Benchmark for hexagonal diamond Si (P63/mmc)

Band gap. Calculations give 0.62 eV with DFT-r2SCAN, 0.35 eV with AM05, 0.29 eV with DFT-PBEsol, 1.04 eV with GW (G0W0 from r2SCAN), 0.90 eV with GW (G0W0 from PBEsol), 3.76 eV with CAM-B3LYP, 0.97 eV with an optimally tuned hybrid, 1.00 eV with DFT-HSE06, 0.76 eV with MN15-L, 0.31 eV with DFT (LDA), 0.38 eV with revTPSS, 1.65 eV with PBE0, 1.02 eV with GW (G0W0 from LDA) and 1.12 eV with mBJ. Measurements give 1.2 eV (4-layer polytype, optical transmission).